Calculated properties

crystal & space group & case & measured & method & remark & highest Γ-point phonon frequency [cm-1] \\
\hline
Pb$_{3}$HfSn$_{2}$O$_{9}$ & Cmmm & - & - & MACE-MPA-0 (machine-learned potential) & without LO-TO splitting & 746 \\
3C-carborundum & - & -1% biaxial strain in the (111) plane & unstrained SiC (3C (zinc blende), F-43m): highest zone-centre phonon 797.5 cm⁻¹ (292 K, FTIR reflectance) & PET-OMat-S (machine-learned potential) & without LO-TO splitting & 799 \\
TaNb$_{5}$Sb$_{6}$ & Cm & - & - & PET-MAD-S 1.6 (machine-learned potential) & without LO-TO splitting & 238 \\
TiW$_{3}$CN$_{3}$ & P3m1 & - & - & PET-OMat-S (machine-learned potential) & without LO-TO splitting & 710 \\
PbLa$_{2}$ZrO$_{6}$ & R32 & - & - & MACE-MPA-0 (machine-learned potential) & without LO-TO splitting & 681 \\
BiSbS$_{3}$ & R3m & - & - & rev-vdW-DF2 & without LO-TO splitting & 268 \\
SrMn$_{2}$SbBi & P3m1 & - & - & MACE-MPA-0 (machine-learned potential) & without LO-TO splitting & 152 \\
B2 TaMo & - & - & - & AM05 & without LO-TO splitting & 230 \\
NaMg & Pmmn & - & - & MACE-MPA-0 (machine-learned potential) & without LO-TO splitting & 189 \\
Li$_{2}$SnN$_{2}$ & P$\bar{3}$m1 & +1.12% shear strain between [0001] and [1-100] & - & MACE-MPA-0 (machine-learned potential) & without LO-TO splitting & 514 \\
Ru$_{3}$Pd$_{2}$Ge$_{2}$Si$_{3}$ & Cmmm & - & - & PBEsol & without LO-TO splitting & 318 \\
Fe$_{2}$Co$_{5}$Ni & P4/mmm & - & - & EAM (force field) & without LO-TO splitting & 312 \\
GeS$_{2}$ (germanium(IV) sulfide) & P4$_{2}$/nmc & - & - & PBE+D3(BJ) & without LO-TO splitting & 450 \\
Ba$_{3}$O$_{2}$Se & I4/mmm & - & - & PBEsol & without LO-TO splitting & 292 \\
Ti3Si3N8 & R3 & - & - & PET-OMat-S (machine-learned potential) & without LO-TO splitting & 855 \\
Pb$_{4}$SSe$_{3}$ & P4/mmm & -4.5% uniaxial strain along [001] & - & GFN1-xTB (tight binding) & without LO-TO splitting & 288 \\